## MgCdSn4O6 (Pm), -1% biaxial strain in the (001) plane
HSE06+D3(BJ) results
calculated energy gap: 0.5 eV

## CsKTeF6 (P312), +1.2% shear strain between [0001] and [11-20]
r²SCAN results
onset of the high-absorption region (α ≥ 10/μm): 4.649 eV
reflectivity at 589 nm: 4.694 %
index of refraction n for 589 nm light: 1.553
extinction coefficient k at 589 nm: 0.000
index of refraction n for 193 nm light: 1.344
extinction coefficient k at 193 nm: 0.001

## L12 Ni3Al
r²SCAN results
average DOS within approximately ±0.2 eV of the Fermi level: 0.584 states/eV per atom
⟨v_F⟩: 3.128 10⁵ m/s
electron spin polarization in an energy window around E_F: -64.67 %
maximum spin magnetic moment on a single atom: 0.328 Bohr magnetons
measured: ordered moment 0.075 μB (cubic Cu3Au type (L1_2), for Ni, magnetisation)

## CsRbAg2Br6 (I-4m2)
PET-OMat-S (machine-learned potential) results
remark: doubtful: the cells may differ in a second way, such as a distortion that only some of them made, so their differences needn't come from the stated change
mean atomic volume: 34 A^3/atom

## MgAl2B6 (P6/mmm)
PBEsol results
incompressibility: 182 GPa

## hexagonal delafossite ScCuO2, +3% shear strain between [11-20] and [1-100]
LDA results
calculated energy gap: 2.3 eV
measured: unstrained ScCuO2 (phase not stated): band gap 3.5 eV

## Ba2AuN (Cmcm)
PBEsol results
remark: without LO-TO splitting
ω_max(Γ): 327 1/cm

## DyAgCu4 (F-43m), on the lattice of UAgCu4
PBEsol results
mean nearest-neighbour (NN) spacing: 2.618 Å
mean distance between the dysprosium site and the 16 closest atoms: 2.950 Å